First-principles data

rock-salt NaF in Fm-3m, on the r2SCAN structure
functional: DD-RSH-CAM
computed lowest direct bandgap: 13.71 eV
expt.: band gap 12.0 eV (298 K, approximate value)

ZnO (zinc oxide)
functional: DFT (r2SCAN)
elastic modulus C33: 220 GPa
elastic modulus C44: 38.1 GPa
elastic modulus C66: 40.8 GPa
expt.: C33 211 GPa, C44 42.5 GPa (hexagonal (6mm), single crystal), C66 44.29 GPa (wurtzite)

Cu2CoSnS4 in I-42m
functional: PBE+U
μ_spin(Co): 2.36 Bohr magnetons

LiMnPO4 in Pnma
functional: PBE0
computed lowest direct bandgap: 6.30 eV

rhombohedral boron carbide
functional: LAK
incompressibility: 231 GPa
expt.: bulk modulus 255 GPa

CaTi2O4-type magnesium chromite
functional: rev-vdW-DF2
remark: in its own antiferromagnetic order
total magnetic moment per atom: 0.00 Bohr magnetons per atom

monoclinic arsenic telluride
functional: DFT (PBEsol)
volume: 27.6 A^3/atom
expt.: volume 28.25 Å³/atom (diffraction)

YB₆ (yttrium hexaboride) in Pm-3m
functional: DFT (r2SCAN)
incompressibility: 180 GPa
expt.: bulk modulus 165.9 GPa (cubic CaB6-type, 300 K, synchrotron X-ray diffraction in diamond anvil cell)

KTA (potassium titanyl arsenate)
functional: BLYP
volume: 15.6 A^3/atom
expt.: volume 14.57 Å³/atom (diffraction)

AlTa₄C₃ MAX phase
functional: optB86b-vdW
effective isotropic shear modulus μ: 155 GPa
E_iso: 383 GPa
ν (polycrystalline): 0.237
elastic modulus C11: 452 GPa
elastic modulus C12: 153 GPa
elastic modulus C13: 151 GPa
expt.: shear modulus 132 GPa, Young's modulus 324 GPa, Poisson's ratio 0.23 (β)

CsGdHgSe3 in Cmcm
functional: revPBE+D3
ΔEf: -1.24 eV per atom

rock-salt EuS in Fm-3m
functional: LAK
compressional wave velocity vp: 4.32 km/s
transverse sound velocity: 2.61 km/s
Debye temperature TD: 285 K
expt.: Debye temperature 276 K (NaCl type, from elastic constants)

langasite-type STGS
functional: hybrid DFT (HSE06)
computed lowest direct bandgap: 5.90 eV

akimotoite (MgSiO3) in R-3
functional: optB86b-vdW
volume: 8.9 A^3/atom
expt.: volume 8.75 Å³/atom (diffraction)

titanite-type CaSi2O5 in C2/c
functional: r2SCANh, Reuss's bound, as under hydrostatic pressure
incompressibility: 179 GPa
expt.: bulk modulus 178.2 GPa (titanite A2/a, isothermal, A2/a phase stable above about 0.2 GPa, K' fixed at 4, high-pressure X-ray diffraction)

Mn₃B₄ (manganese boride) in Immm
functional: DFT (PBEsol)
total magnetic moment per atom: 0.28 Bohr magnetons per atom

spinel tin nitride in Fd-3m
functional: vdW-DF2
incompressibility: 126 GPa
expt.: bulk modulus 149 GPa (γ, spinel, equation of state)

chromium germanium carbide MAX phase
functional: HSE06+D3
elastic modulus C33: 241 GPa
elastic modulus C44: 119 GPa
elastic modulus C66: 90.8 GPa

Mg₂Si (magnesium silicide) in Fm-3m
functional: DFT-LDA
elastic modulus C33: 124 GPa
elastic modulus C44: 49.2 GPa
elastic modulus C66: 49.2 GPa
expt.: C44 46.4 GPa (300 K)

Ge (germanium)
functional: r2SCAN+D3
highest Γ-point phonon frequency including LO-TO splitting: 301 cm-1
expt.: zone-centre LO phonon 301 cm⁻¹ (300 K)

GaDy₄SbS₉ in Aea2
functional: optB88-vdW
volume: 21.9 A^3/atom
expt.: volume 21.73 Å³/atom (293 K, diffraction)

FeB-type MnB in Pnma
functional: DFT (r2SCAN)
total magnetic moment per atom: 1.04 Bohr magnetons per atom
expt.: saturation moment per atom 0.96 μB (0 K)

LiIn in Fd-3m
functional: vdW-DF2
length of lattice vector a: 7.136 Å
expt.: a = 6.8 Å (B32)

O'3-sodium nickel oxide in C2/m
functional: PBE+D3
ΔEf: -1.19 eV per atom

VNa₃B₆O₁₃ in P2₁2₁2₁, using the r²SCAN-relaxed structure
functional: hybrid DFT (HSE06)
remark: it relaxed far from the starting structure
computed lowest direct bandgap: 5.17 eV

stibnite (antimony trisulfide)
functional: DFT (PBE)
ion-clamped dielectric constant: 11.0
expt.: electronic permittivity 7.2 (in the basal plane, 320 K, infrared reflectance)

1T-titanium diselenide
functional: DFT (PBE)
ΔEf: -1.12 eV per atom

gadolinium aluminate perovskite in Pnma
functional: revPBE+D3
remark: of the electrons alone, at long wavelengths
optical index n: 2.12
birefringence: 0.0331

Hg3AsS4Br in P63mc, on the r2SCAN structure
functional: r2SCAN with spin-orbit coupling
computed band gap: 1.78 eV
expt.: band gap 2.43 eV (optical absorption)

Rb₂ZrF₆ (rubidium hexafluorozirconate) in P-3m1
functional: MS2
remark: without LO-TO splitting
top zone-centre optical mode: 572 cm-1

alpha-manganese molybdate in C2/m
functional: optB88-vdW
μ_spin(Mn): 3.92 Bohr magnetons

spinel manganese thiochromite
functional: OFR2
computed lowest direct bandgap: 0.55 eV